GGA-PBEsol run on Ba2Mg2AlGa5 (space group C222, #21) (remark: doubtful: it relaxed to a cell whose proportions differ from the given one's by over 8%) finished: longitudinal speed of sound in a polycrystal = 4.357 km/s, transverse speed of sound in a polycrystal = 2.634 km/s, elastic Debye temperature = 304.4 K
LDA run on PbBr2 (lead bromide) (space group Fm-3m, #225) finished: lowest optical phonon at the zone centre (negative if imaginary) = 63.56 cm⁻¹
PET-OMat-S (machine-learned potential) run on chalcopyrite silver indium sulfide, -3% biaxial strain in the (001) plane finished: energy relative to the unstrained cell = 6.369 meV/atom, mean in-plane stress, positive in tension = -1.357 GPa
SevenNet-0 (machine-learned potential) run on VB2 (vanadium diboride) (space group R-3m, #166), -0.8% uniaxial strain along [0001] finished: energy relative to the unstrained cell = 0.561 meV/atom, uniaxial stress, positive in tension = -2.663 GPa
HSE06 run on Ga2S2Te (space group Cc, #9), -3% uniaxial strain along [100] finished: calculated smallest direct gap = 2.642 eV, energy relative to the unstrained cell = 3.806 meV/atom, uniaxial stress, positive in tension = -1.605 GPa
PBE0 run on MgCuP (space group P4/nmm) finished: calculated band gap = 1.31 eV
WC run on LaBiCu2O2Te2 (space group P4mm, #99) (remark: doubtful: it includes the strain energy of another functional's geometry) finished: formation energy = -1.24 eV per atom
GGA-PBEsol run on Zr2TaN3 (space group Immm, #71), on the lattice of Zr2VN3 (remark: without LO-TO splitting) finished: highest zone-center phonon = 591 cm⁻¹
vdW-DF2 run on CaGeF6 (space group R-3m) finished: lowest optical phonon at the zone centre (negative if imaginary) = -51.38 cm⁻¹
AM05 run on MoPt5 (space group P-62m, #189) (remark: doubtful: it includes the strain energy of another functional's geometry) finished: formation energy = -0.18 eV per atom
HISS run on Fe5Ni (space group P4/mmm, #123), -3% uniaxial strain along [001] (remark: not the ground state) finished: calculated band gap = 0.00 eV
r2SCAN50 run on BeSiP2 (space group I-42d) finished: calculated band gap = 3.95 eV
WC run on RbIrSe2 (space group R-3m, #166), on the lattice of KIrSe2 finished: calculated smallest direct gap = 1.046 eV
rSCAN run on MnP-type platinum monogermanide (space group Pnma, #62) (remark: doubtful: it includes the strain energy of another functional's geometry) finished: formation energy = -0.47 eV per atom; vs measured: formation enthalpy -90.79 kJ/mol (direct synthesis calorimetry)
HSE06 run on Rb2PtS2 (space group Immm, #71), on the lattice of K2PtS2 finished: calculated band gap = 2.47 eV
SevenNet-0 (machine-learned potential) run on ScIn2AlN4 (space group Pmm2, #25) finished: formation energy = -0.57 eV per atom
r²SCAN run on Si5C (space group P-6m2, #187), -3% uniaxial strain along [1-100] finished: lowest optical phonon at the zone centre (negative if imaginary) = 73.55 cm⁻¹
PET-OMat-S (machine-learned potential) run on Cu2Al (space group P4/nmm, #129) finished: volume = 13.6 Å³ per atom
r2SCAN+SOC run on InGa3P3As (space group R3m) finished: calculated band gap = 0.66 eV
rMS-RPBEl run on Nb2AlC (space group R-3m, #166) finished: density of states within about 0.2 eV of the Fermi level = 0.568 states/eV per atom, mean Fermi velocity = 4.079 10⁵ m/s
HISS+SOC run on MgS2 (space group Pnnm, #58) finished: calculated band gap = 3.67 eV
GGA-PBEsol run on SrPtSe6 (space group P-1) (remark: without LO-TO splitting) finished: highest zone-center phonon = 235 cm⁻¹
GGA-PBEsol run on Zn2Cd2Se2TeS (space group P1, #1) finished: transverse speed of sound in a polycrystal = 1.956 km/s, elastic Debye temperature = 221.9 K
HSE06 run on BaGaAlSe4 (space group P4/nbm), +1.5% biaxial strain in the (001) plane finished: strain normal to the (001) plane = -0.513 %
HSE06 run on Hf2WIn (space group P4/mmm) finished: volume = 20.1 Å³ per atom
GGA-PBEsol run on SrAg3Ga2 (space group P6/mmm) finished: volume = 20.2 Å³ per atom
GGA-PBEsol run on Ti2RuPdGa2 (space group P-6m2), at 12 GPa finished: lattice constant a = 4.292 Å, lattice constant c = 5.135 Å, density = 8.973 g/cm³, mean distance to the nearest neighbour = 2.465 Å, mean distance from the Ru site to its 11 nearest neighbours = 2.649 Å
GGA-PBEsol run on NiCu2Zn3 (space group P4/mmm) (remark: without LO-TO splitting) finished: highest zone-center phonon = 249 cm⁻¹
PET-OMat-S (machine-learned potential) run on Sc4NiCu3 (space group P4/mmm, #123) finished: bulk modulus = 91 GPa
PET-OMAD-S (machine-learned potential) run on Ca2HgNAs (space group P4/mmm, #123) finished: lowest optical phonon at the zone centre (negative if imaginary) = -53.52 cm⁻¹
PET-OMat-S (machine-learned potential) run on ScW (space group P4/nmm, #129) (remark: without LO-TO splitting) finished: highest zone-center phonon = 238 cm⁻¹
HSE06 run on Hf3TiN4 (space group Cmmm) finished: density of states within about 0.2 eV of the Fermi level = 0.268 states/eV per atom